DFT results

Compound	Symmetry	Case	Functional	Mean atomic volume [Å3/atom]	expt.
RuSn₂	I4/mcm	-	HSE06	19.3	volume 19.37 Å³/atom (diffraction)
LaTaN₂Se	P4mm	-	r2SCAN	19.0	-
Pd₂B	Pnnm	biaxial ε∥ = -2.4%, (100) plane	PBEsol	12.2	unstrained Pd2B (Pnnm): volume 12.47 Å³/atom (diffraction)
NbPt₃	P6₃/mmc	-	HSE06	15.5	NbPt3 (P21/m): volume 15.35 Å³/atom (diffraction)